r2SCAN-L gives S incorporated on the O sublattice (site 2 of 3) in Al4CO4 (Cmc21) (12.5% S) a calculated widest gap near the Fermi level of 2.135 eV and a calculated gap between filled and empty levels of 2.135 eV.

HSE06 predicts that Hg2Zn3Te5 (Cm) has a calculated widest gap near the Fermi level of 0.958 eV and a calculated gap between filled and empty levels of 0.958 eV.

r2SCAN+rVV10 predicts that Ag incorporated on the Sn sublattice in 1T-SnSe2 (P-3m1) (1 in 9) has a calculated widest gap near the Fermi level of 0.597 eV and a calculated gap between filled and empty levels of 0.000 eV. Measurements on undoped SnSe2 (P-3m1) find an optical gap of 1.21 eV (300 K, piezoreflectance).

PBE0 predicts that a neutral Cu-on-Sn antisite defect in SnCuAsS4 (Imma) (28-atom cell) (remark: doubtful: the moment doesn't fit the electron count, so bands are partly filled on this k-mesh) has a calculated widest gap near the Fermi level of 0.493 eV, a calculated gap between filled and empty levels of 0.000 eV, a net spin moment of the cell of 2.498 μB and a largest spin moment on one atom of 0.488 μB.

HISS predicts that As incorporated on the P sublattice (site 3 of 3) in Al3Ga4P7 (R3) (1 in 21) has a calculated widest gap near the Fermi level of 2.544 eV and a calculated gap between filled and empty levels of 2.544 eV.

PBEsol predicts that a neutral Zn vacancy (site 1 of 5) in CdZn5S5Se (Cm) (36-atom cell) has a calculated widest gap near the Fermi level of 1.564 eV and a calculated gap between filled and empty levels of 0.000 eV.

PBEsol gives Hg substituting for Al in Al2O3 (Pbcn) (1 in 16) (remark: doubtful: the cell isn't fully relaxed) a calculated widest gap near the Fermi level of 3.453 eV and a calculated gap between filled and empty levels of 0.214 eV. Experimentally, undoped Al2O3 (α, R-3c) has a band gap of 8.8 eV (300 K).

HISS gives Si substituting for Se in zinc-blende BeSe (F-43m) (1 in 27) a calculated widest gap near the Fermi level of 1.648 eV, a calculated gap between filled and empty levels of 0.000 eV, a net spin moment of the cell of 2 μB and a largest spin moment on one atom of 0.536 μB. Measurements on undoped BeSe (F-43m) find a band gap of 4.0 eV.

HSE06 gives a neutral missing K atom in K2SiH6 (P-3m1) (54-atom cell) (remark: doubtful: the moment doesn't fit the electron count, so bands are partly filled on this k-mesh) a calculated widest gap near the Fermi level of 2.706 eV, a calculated gap between filled and empty levels of 0.000 eV, a net spin moment of the cell of 0.502 μB and a largest spin moment on one atom of 0.013 μB.

r2SCAN+D3(BJ)-ATM gives Ge substituting for P (site 1 of 3) in In3Ga2P5 (C2) (1 in 15) a calculated widest gap near the Fermi level of 1.305 eV and a calculated gap between filled and empty levels of 0.000 eV.

LDA predicts that AsP3 (R3) has a calculated widest gap near the Fermi level of 1.041 eV and a calculated gap between filled and empty levels of 1.041 eV.

PBE0 predicts that a neutral missing O atom (next to 1 Ga) in Ga2InScO6 (Cm) (30-atom cell) has a calculated widest gap near the Fermi level of 2.670 eV and a calculated gap between filled and empty levels of 2.670 eV.

HSE06 predicts that Te substituting for Br (23-fold site) in Sr7H12Br2 (P-6) (1 in 4) has a calculated widest gap near the Fermi level of 4.046 eV, a calculated gap between filled and empty levels of 0.000 eV, a net spin moment of the cell of 1 μB and a largest spin moment on one atom of 0.478 μB.

revTPSS gives ordered Mg0.125Zn0.875O (Cm) a calculated widest gap near the Fermi level of 0.989 eV and a calculated gap between filled and empty levels of 0.989 eV.

HSE06 gives MgCa3O4 (P4/mmm) a calculated widest gap near the Fermi level of 5.483 eV and a calculated gap between filled and empty levels of 5.483 eV.

HSE06 predicts that MgAg2SiSe4 (I-42m) has a calculated widest gap near the Fermi level of 1.815 eV and a calculated gap between filled and empty levels of 1.815 eV.

r2SCAN gives Zr incorporated on the Ta sublattice (site 2 of 2) in V2Ta2SrO11 (Cm) (1 in 4) a calculated widest gap near the Fermi level of 3.137 eV and a calculated gap between filled and empty levels of 0.000 eV.

HSE06 predicts that Al2BP3 (Cm) has a calculated widest gap near the Fermi level of 1.650 eV and a calculated gap between filled and empty levels of 1.650 eV.

r2SCAN+rVV10 gives a neutral Cd vacancy (site 2 of 3) in Cd5HgTe6 (R3) (24-atom cell) (remark: doubtful: the moment doesn't fit the electron count, so bands are partly filled on this k-mesh) a calculated widest gap near the Fermi level of 0.840 eV and a calculated gap between filled and empty levels of 0.000 eV.

PBEsol+D3(BJ) predicts that B incorporated on the Ge sublattice in clinopyroxene MgGeO3 (25% B) has a calculated widest gap near the Fermi level of 2.757 eV and a calculated gap between filled and empty levels of 0.442 eV. In experiments on undoped MgGeO3 (Pbca), the optical gap is 5.68 eV (polycrystal, 295 K, diffuse reflectance).

r2SCAN gives Zn2Hg3CdTe6 (Pm) a calculated widest gap near the Fermi level of 0.308 eV and a calculated gap between filled and empty levels of 0.308 eV.

GW (G0W0 from r2SCAN) gives a neutral missing Cl atom in PbCs2Cl6 (P-3) (27-atom cell) a calculated widest gap near the Fermi level of 2.585 eV and a calculated gap between filled and empty levels of 1.595 eV.

HSE06@PBE gives P substituting for N in BN (F-43m) (1 in 27) a calculated widest gap near the Fermi level of 4.937 eV and a calculated gap between filled and empty levels of 4.937 eV. Measurements on undoped BN (zincblende, F-43m) find a band gap of 6.4 eV (300 K).

LDA predicts that a neutral missing As atom (site 5 of 8) in ordered Ga0.375Al0.625As (Pm) (64-atom cell) has a calculated widest gap near the Fermi level of 0.679 eV and a calculated gap between filled and empty levels of 0.000 eV.

LDA gives chalcopyrite ZnSiAs2 (I-42d) a calculated widest gap near the Fermi level of 0.957 eV and a calculated gap between filled and empty levels of 0.957 eV. When it is measured, the band gap is 1.7 eV (chalcopyrite, 298 K).

DD-r2SCANH gives Cd incorporated on the Ga sublattice in β-GaAgO2 (1 in 8) a calculated widest gap near the Fermi level of 1.117 eV, a calculated gap between filled and empty levels of 0.506 eV, a net spin moment of the cell of 1 μB and a largest spin moment on one atom of 0.298 μB. In the lab, undoped GaAgO2 (β, cristobalite structure, Pna21) shows a band gap of 2.18 eV.

HSE06 predicts that Sn3Pb3SSe5 (P3m1) has a calculated widest gap near the Fermi level of 0.393 eV and a calculated gap between filled and empty levels of 0.393 eV.

HSE06 predicts that C substituting for Ge in SnGeSi6 (Pmm2) (1 in 4) has a calculated widest gap near the Fermi level of 0.571 eV and a calculated gap between filled and empty levels of 0.571 eV.

HSE06 gives Ir substituting for Rh in K2NaRhF6 (Fm-3m) (1 in 4) a calculated widest gap near the Fermi level of 3.648 eV and a calculated gap between filled and empty levels of 3.648 eV.

HSE06 predicts that In2Zn3Se6 (R3) has a calculated widest gap near the Fermi level of 1.881 eV and a calculated gap between filled and empty levels of 1.881 eV.

HSE06 predicts that a neutral missing As atom in AsNbO4 (P21) (24-atom cell) has a calculated widest gap near the Fermi level of 1.991 eV, a calculated gap between filled and empty levels of 1.907 eV, a net spin moment of the cell of 1 μB and a largest spin moment on one atom of 0.174 μB.

HSE06 gives a neutral missing H atom in Na2HOBr (P21/m) (30-atom cell) (remark: doubtful) a calculated widest gap near the Fermi level of 3.002 eV.